Calculated properties

LDA predicts that a two-dimensional structure of Ge2RhVTe6 in R3, no. 146 (1 layer) has a workfunction of 4.86 eV.
PBE gives a two-dimensional structure of Sn4SeS3Te4 a ΔEf of -0.20 eV/atom.
PBEsol predicts that the (11-20) surface of Au2InSnBi2 in R3m (7.1 Å film) (remark: doubtful) has a DOS within ~0.2 eV of EF of 0.414 states/eV per atom.
LDA predicts that MoSSe in Pm has a directionally averaged hole effective mass (harmonic mean) of 0.814 m_0.
GFN1-xTB (tight binding) gives ordered Ge0.875Si0.125 in Pmm2, no. 25 (under +3% of biaxial strain in the (100) plane ({110} on the underlying cubic axes)) a theoretical E_LUMO − E_HOMO of 0.000 eV.
PBEsol gives Fe6GaBi in P-6m2 an a-axis length of 5.310 Å and a lattice parameter c of 4.235 Å.
PBE+D3 gives V_O[0] (4-fold site) in CuGaGe2O6 in R3, no. 146 (40-atom cell) a DOS within ~0.4 eV of EF of 0.162 states/eV per atom.
LDA gives a two-dimensional structure of BiSbTe3 in C2/m, no. 12 (1 layer) a VBM depth below vacuum of 5.36 eV.
LDA predicts that the (010) surface of monoclinic calcium dicarbide-II (4.1 Å film) has a VBM depth below vacuum of 5.93 eV.
Experimentally, CaCuF4 (I4/mcm) has a = 5.377, c = 10.32 Å (diffraction). PBE gives CaCuF4 in I4/mcm, no. 140 an a-axis length of 5.496 Å and a lattice parameter c of 10.45 Å.
LDA gives TiTa2Al9 in C2/m, no. 12 a ΔEf of -0.37 eV/atom.
r2SCAN predicts that the (010) surface of GeSnO4 in Cmmm (6.6 Å film) has a mean nearest-neighbour distance of 1.919 Å, a slab thickness between the outermost nuclei of 6.019 Å and a minimum nearest-neighbour distance of 1.831 Å.
SevenNet-0 (machine-learned potential) predicts that the (111) surface of CaF2-type nickel disilicide (12.6 Å film) has a surface formation energy of 0.76 J/m^2.
PBEsol gives Na2Ti2Sb2O in I4/mmm (remark: doubtful: the average over energy may be far from the value at the Fermi level itself, and can even change the other way) a DOS within ~0.4 eV of EF of 0.486 states/eV per atom.
Experimentally, CdS (P63mc) has an electron affinity of 4.8 eV (single crystal, photoemission). HSE06@PBE predicts that the (10-10) surface of wurtzite cadmium(II) sulfide (10.7 Å film) has a CBM depth below vacuum of 4.27 eV.
PBE gives V_N[0] (site 1 of 3) in ordered Sc0.75In0.25N in Fmmm, no. 69 (32-atom cell) a mean radial shift ⟨Δr⟩ of the defect's first neighbours (negative if inward) of 0.048 Å and a largest host-atom relaxation distance of 0.142 Å.
PBEsol gives the (11-20) surface of CuCrSe2 (copper chromium diselenide) in R3m, no. 160 (7.4 Å film) a workfunction of 4.79 eV.
PBE gives WSO6 in R-3, no. 148 a static dielectric constant ε0 of 128.3.
When Y2Pd2Pb (P4/mbm) is measured, the volume is 21.95 Å³/atom (diffraction). vdW-DF-cx gives Y2Pd2Pb in P4/mbm, no. 127 a mean atomic volume of 22.0 A^3/atom.
PBE gives the (11-20) surface of KCaCO3F in P-6m2, no. 187 (12.9 Å film) a mean nearest-neighbour distance of 1.779 Å, a slab thickness between the outermost nuclei of 12.37 Å and a minimum nearest-neighbour distance of 1.267 Å.
PBEsol gives the (010) surface of Ga3Al2P4As in Cm, no. 8 (3.9 Å film) a VBM depth below vacuum of 5.67 eV.
PBEsol gives the (11-20) surface of VMoN2 in P-6m2 (6.9 Å film) a workfunction of 3.92 eV.
r2SCAN predicts that a two-dimensional structure of GeSb2Te4 (GST-124) in R3m, no. 160 (1 layer) (remark: doubtful: it includes the strain energy of another functional's geometry) has a ΔEf of -0.08 eV/atom.
LDA predicts that Hg_Al (6-fold site) in theta-aluminium oxide (1 in 12) has a total spin magnetic moment of the cell of 1 μ_B and a highest spin moment of any atom of 0.185 μ_B.